At the r2SCAN+U level, CuMg2NiO4 (P2/m) shows a formation energy of -2.0 eV/atom.

At the r2SCAN+U+rVV10 level, Mn4NBr5 (I-4) shows a formation energy of -0.9 eV/atom.

At the DFT-r2SCAN level, Cs2CaCl4 (I4/mmm) shows a formation energy of -2.5 eV/atom.

According to DFT-r2SCAN, TlNbS3 (P63mc) has a formation energy of -0.9 eV/atom.

At the DFT-r2SCAN level, NiRe2O6 (P21/c) shows a formation energy of -1.6 eV/atom.

At the DFT-r2SCAN level, Cu2As2O7 (C2/m) shows a formation energy of -1.1 eV/atom.

At the DFT-r2SCAN level, CePtSn (Pnma) shows a formation energy of -1.1 eV/atom.

According to DFT-r2SCAN, Li2MgAl2Te5 (C222) (without spin polarization) has a formation energy of -0.9 eV/atom.

According to r2SCANh, BaZnO2 (Fd-3m) has a formation energy of -1.4 eV/atom.

According to DFT-r2SCAN, Ba3InO4Cl (P-43m) has a formation energy of -2.4 eV/atom.

According to r2SCAN+D4, NH4SF3 (P-1) has a formation energy of -1.0 eV/atom.

According to DFT-r2SCAN, TiFe3Co8Al4 (Pm-3m) has a formation energy of -0.4 eV/atom.

According to DFT-HSE06, double perovskite Cs2AgSbCl6 (Fm-3m) has a formation energy of -1.4 eV/atom.

At the DFT-r2SCAN level, Rb3CuZrS4 (P21) shows a formation energy of -1.4 eV/atom.

At the DFT-r2SCAN level, Sc2TcO5 (P42/m) shows a formation energy of -3.0 eV/atom.

According to DFT-r2SCAN, BaSiF6 (P63mc) has a formation energy of -3.8 eV/atom. Measurements on BaSiF6 (R-3m) find a formation enthalpy of -2952 kJ/mol, or -3.825 eV/atom (standard-value table reproduced from Lange's Handbook).

At the r2SCAN+rVV10 level, NaLiS (P-43m) shows a formation energy of -1.3 eV/atom.

At the DFT-HSE06 level, NaZnP (P-6m2) shows a formation energy of -0.5 eV/atom.

At the DFT-r2SCAN level, KLi2YBi2 (P-3m1) shows a formation energy of -0.8 eV/atom.

At the r2SCAN+rVV10 level, CrVS3 (R3c) shows a formation energy of -1.1 eV/atom.

According to r2SCAN+U, Cs3NiO2(O2)2 (P-1) has a formation energy of -1.1 eV/atom.

At the r2SCAN+U level, Sr8Ni8O23 (P63/mmc) shows a formation energy of -1.8 eV/atom.

According to r2SCAN+D4, C2N4S2 (C2/m) has a formation energy of 0.4 eV/atom.

According to r2SCAN+rVV10, Ag2BaZrS4 (I-42m) has a formation energy of -1.3 eV/atom.

At the DFT-r2SCAN level, Ba2Au15As2 (R-3m) shows a formation energy of -0.3 eV/atom.

According to DFT-r2SCAN, TaNF (P4/nmm) has a formation energy of -2.0 eV/atom.

At the vdW-DF3-opt2 level, AuIrS2 (P2/c) shows a formation energy of -0.2 eV/atom.

According to r2SCAN+rVV10, PbSnSeS (Pmn21) has a formation energy of -0.6 eV/atom.

According to DFT-r2SCAN, Ba4ZnTiOs2O12 (P4/mmm) has a formation energy of -2.4 eV/atom.

According to DFT-r2SCAN, NaLi2BN2 (Pnnm) has a formation energy of -0.9 eV/atom.

According to r2SCAN+U, K13Fe4O17 (I-4) has a formation energy of -1.4 eV/atom.

According to r2SCAN+rVV10, Li2PbI4 (I4/mmm) has a formation energy of -1.0 eV/atom.